DFT results

Cl6 Cs1 K1 Sn1 in P42/mmc, No. 131 was studied in PBEsol, where its calculated band gap equals 2.48 eV.
Within PBEsol, a sheet of GeGa2Te4 is found to have a calculated band gap of 0.00 eV.
rhombohedral CsGeBr3 (+2% isotropic strain within the (0001) plane) was studied in GLLB-SC, where its calculated band gap equals 2.66 eV.
Within LDA, Cd1 Te5 Zn4 in I-4m2, No. 119 is found to have a calculated band gap of 1.08 eV.
Within LDA, Mo2 N3 Ru1 in P-6m2, No. 187 is found to have a calculated band gap of 0.00 eV.
PbSnPBi in R3m was studied in revPBE, where its calculated band gap equals 0.00 eV.
Cd1 O4 Zn3 in Cm, No. 8 (at p = 12 GPa) was studied in PBEsol, where its calculated band gap equals 0.28 eV. In the lab, Cd1 O4 Zn3 (alloy, P63mc) shows a band gap of 2.46 eV (film, near-band-edge luminescence).
A 2D form of Ge1 S2 was studied in HSE06@PBE, where its calculated band gap equals 2.58 eV.
Within LDA, Ba1 C1 Pd2 Se1 in P4mm, No. 99 is found to have a calculated band gap of 0.00 eV.
A 2D form of Ge1 S1 Sb2 Te3 (uniaxial ΔL/L0 = +3% along the in-plane direction orthogonal to a shortest lattice vector) was studied in r2SCAN, where its calculated band gap equals 0.45 eV.
LaFeTi2O6 in I-42m (on the lattice of LaFeSc2O6) was studied in r2SCAN, where its calculated band gap equals 0.00 eV.
Within PBEsol, Si1 V1 in F-43m, No. 216 is found to have a calculated band gap of 0.00 eV.
zinc-blende HfC (+2.4% uniaxial deformation along [111]) was studied in PBE0@PBE (remark: doubtful: the step to a band edge, which was taken from another method's bands, may not hold here), where its calculated band gap equals 1.50 eV.
Within PBEsol, Ce3 O8 Zr1 in C2/c, No. 15 is found to have a calculated band gap of 1.92 eV.
Within B3LYP, S3 Se7 Sn5 in Cm, No. 8 (+1.6% isotropic strain within the (010) plane) (remark: doubtful: the k-points may have missed a band edge, or a crossing of bands) is found to have a calculated band gap of 1.69 eV.
Al1 Ba2 O6 Ta1 in P4/mmm, No. 123 (+1% isotropic strain within the (001) plane) was studied in HSE06@PBE, where its calculated band gap equals 2.73 eV.
Within HSE06@PBE, Ge1 Hf2 O8 Si1 in I-4m2, No. 119 is found to have a calculated band gap of 6.81 eV.
Within HSEsol, Hf3 O8 Ti1 in I-42m, No. 121 is found to have a calculated band gap of 5.01 eV.
Within PW91, Ga1 In1 N2 in P3m1, No. 156 (under +3.6% shear between [0001] and [1-100]) is found to have a calculated band gap of 0.37 eV. Experiment gives In0.5Ga0.5N (alloy, wurtzite, P63mc) a band gap of 1.75 eV (film, 295 K, optical absorption).
Within HSE06, Hf2 S4 Se2 Zr1 in P3m1, No. 156 is found to have a calculated band gap of 1.11 eV.
C1 Mn1 O1 Si1 in Cm, No. 8 ((001) plane strained biaxially by +1.5%, remaining dimensions unchanged) was studied in revTPSS, where its calculated band gap equals 1.42 eV.
Within PBEsol+D3, AlBNAs in P-6m2 (+2% uniaxial strain along [11-20], other dimensions held) is found to have a calculated band gap of 0.00 eV.
Hf1 Se8 Ti1 Zr2 in P-4m2, No. 115 was studied in r2SCAN, where its calculated band gap equals 0.36 eV.
S7 Te1 W4 in Cm, No. 8 was studied in GW (G₀W₀@PBE), where its calculated band gap equals 1.28 eV.